Computed values

At the r2SCAN+rVV10 level, the (001) surface of Cs8VAs14O3F (space group P1) (remark: perhaps lowered by a distortion) shows a surface energy per unit area of 0.21 J/m^2.
At the r2SCAN level, ScNb3Fe3CoAl16 (space group P4mm) shows a shear elastic modulus of 89 GPa and a Young's modulus of 217 GPa.
At the r2SCAN+U level, V2NF3 (space group No. 123) shows a shear elastic modulus of 93 GPa and a Young's modulus of 234 GPa.
At the r2SCAN+U level, Rh2MnLi2O5 (space group No. 156) shows an E_form of -1.57 eV per atom.
According to r2SCAN, BaLaNbO5 (space group P-1) has a volumetric mass density of 5.89 g/cm³, a ΔE vs. competing phases of 38 meV/atom and a cohesive energy per atom of 6.66 eV per atom.
At the r2SCAN level, Co4Cr2P3 (space group No. 62) shows a volumetric mass density of 7.11 g/cm³, a ΔE vs. competing phases of 13 meV/atom, a cohesive energy per atom of 4.52 eV per atom and a Fermi-level density of states of 0.28 per eV per atom.
At the r2SCAN level, CuFe2Hf5 (space group No. 156) shows a largest atom-resolved magnetic moment of 2.59 Bohr magnetons, a magnetization of 0.28 T, a magnitude of the spin polarisation P at the Fermi energy of 0.00 % and an E(lowest non-FM order) − E(FM) of 25 meV per magnetic atom.
According to Boltzmann equation in PET-OMat, on a structure that the potential relaxed and DFT didn't, with Gd's mass set to 45, GdB2C (space group Pbam) (temperature: 300, mass of: Gd, mass: 45.0) has a phonon ⟨Γ/ω⟩ at 300 K (MLIP, BTE, modified mass for one element) of 0.42 %, an off-diagonal share of the phonon thermal conductivity at 300 K (BTE, machine-learned force field, mass of one atomic species changed) of 0.71 %, a Γ_4ph/Γ_total of heat-carrying modes (300 K, MLIP-based BTE, modified mass for one element) of 1.9 % and a phonon mean free path at 50% cumulative lattice thermal conductivity at 300 K (BTE, machine-learning potential, one element's mass changed) of 79.6 nm.
At the r2SCAN+U level, W3NbO8 (space group No. 44) shows an E_form of -2.19 eV per atom.
According to r2SCAN, the (010) surface of K3SnOF5 (space group P21) has a surface energy per unit area of 0.39 J/m^2.
According to the learned potential PET-MAD, at its own relaxed structure and not DFT's, Bi2PdO4 (space group Pbca) has a volume V after geometry optimisation with a machine-learned force field of 15.07 Å^3/atom, a MLIP formation energy (MLIP-relaxed structures) of -1.089 eV per atom and a ΔE_MLIP vs. competing phases (all phases MLIP-relaxed) of -1 meV/atom. Measurements on Bi2PdO4 (I4cm) find a volume of 15.69 Å³/atom (diffraction).
According to r2SCAN, Ti6Ge (space group C2/m) has an E_form of -0.20 eV per atom.
At the PBEsol level, V6Ti5Sc3NaN15 (space group No. 5) (remark: the magnetic order is undecided) shows a magnetic moment of 0.00 Bohr magnetons per atom.
According to a photovoltaic cell's simulation (drift-diffusion, with HSE06's gap and AMSET on r2SCAN's bands), CdIn2P2Te (space group Imm2) (light: sun, lifetime: 1, gap: HSE06, bands: semilocal) has a solar-to-electric conversion efficiency of 15.0 %, an open-circuit photovoltage under sunlight of 0.51 V, a short-circuit responsivity under the solar spectrum of 404 mA/W and a fill factor (FF) under sunlight of 72 %.
At the r2SCAN+rVV10 level, CdMgNd2Fr2Po6(001) (space group No. 38) (remark: may be polar) shows a surface energy per unit area of 0.39 J/m^2.
At the r2SCAN+rVV10 level, SnGd2O5 (space group No. 62) shows a volume per atom of 14.5 Å^3/atom.